First-principles data

According to r2SCAN+SOC, Ti4PAsBiSb in P2/m has a calculated electronic band gap of 0.00 eV.
According to GGA-PBEsol, TiMo2Si3 in Amm2 (ε_[010] = -1.5%, uniaxial) (remark: without LO-TO splitting) has a maximum zone-center phonon frequency (no LO-TO splitting) of 395 cm-1.
According to HSE, NbCuO3 in C2/m has a ΔEf of -2.07 eV/atom.
According to ωB97X, TaScCa2O6 in P4/mmm has a calculated electronic band gap of 9.59 eV.
According to PET-OMat-S (machine-learned potential), B4P3Sb in P3m1 (ε_[1-100] = +1%, uniaxial) (remark: without LO-TO splitting) has a maximum zone-center phonon frequency (no LO-TO splitting) of 760 cm-1.
At the r²SCAN level, Al3GaInSb5 in Imm2 shows a cell length a of 4.415 angstrom, a b-axis length of 4.416 angstrom, a c of 31.20 angstrom, a crystallographic density Dx of 4.774 g/cm^3 and an average nearest-neighbour interatomic distance of 2.689 angstrom.
According to GGA-PBEsol, B1 magnesium oxide (sheared by +4.5% between the [001] and [110] axes) (remark: without LO-TO splitting) has a maximum zone-center phonon frequency (no LO-TO splitting) of 389 cm-1. Measurements on unstrained MgO (rocksalt, Fm-3m) find a highest zone-centre phonon of 396 cm⁻¹ (single crystal, 300 K, infrared spectroscopic ellipsometry).
At the GGA-PBEsol level, Ru3Ta2Y in P4/mmm shows a ΔEf of -0.37 eV/atom.
According to MACE-MPA-0 (machine-learned potential), SnAlV6 in Pm-3 has a ΔEf of -0.10 eV/atom.
At the r²SCAN level, MnTa3 in Cmmm shows an average DOS within approximately ±0.2 eV of the Fermi level of 0.770 states/eV per atom and an average vF of 4.815 10⁵ m/s.
According to TM, ZnAu2SiS2Te2 in C2 (remark: doubtful: the cell isn't fully relaxed) has a ΔEf of -0.15 eV/atom.
At the GGA-PBEsol level, Ga3InP3As in R3m shows a min. optical phonon freq. at Γ (imag. as negative) of 41.92 cm-1.